First-principles data

| Compound | Symmetry | Case | Method | Remark | Average volume per atom [Å^3/atom] | lab value |
|---|---|---|---|---|---|---|
| RbMgAgTe2 (rubidium magnesium silver telluride) | I-4m2 | - | GGA-PBEsol | - | 30.8 | - |
| GaB4N4Sb | Imm2 | - | r²SCAN | - | 9.3 | - |
| ordered TaSi0.5Ge1.5 | Cm | - | GGA-PBEsol | - | 15.5 | - |
| ordered Sn0.5Si0.125Ge0.375 | Cm | - | SOGGA | - | 27.8 | - |
| MgCd3Zn2Se6 | P3m1 | +2.4% biaxial strain in the (11-20) plane | r²SCAN | - | 27.0 | - |
| PrPdSn intermetallic | P-62m | - | SevenNet-l3i5 (machine-learned potential) | - | 23.9 | PrPdSn (Pnma): volume = 23.26 Å³/atom (diffraction) |
| CoNiCuSn2 intermetallic | P3m1 | +2% biaxial strain parallel to (11-20) | r²SCAN | - | 15.9 | - |
| Pb2Cd4Se5Te | P3m1 | P = 0.5 GPa | r2SCAN0 | - | 32.4 | - |
| Ba3Lu2O7 (barium lutetium oxide) | I4/mmm | - | r²SCAN | - | 16.7 | - |
| Mn3Pb | Fm-3m | - | r2SCAN+rVV10 | not the ground state | 17.5 | - |
| Sr6ZrO8 | Fm-3m | at 2 GPa | SCAN+rVV10 | - | 17.0 | - |
| 3R-MoS2 | - | uniaxially strained by +2% along [1-100] | GFN1-xTB (tight binding) | doubtful: it relaxed to a cell whose proportions differ from the given one's by over 8% | 18.0 | unstrained MoS2 (R3m): volume = 17.61 Å³/atom (diffraction) |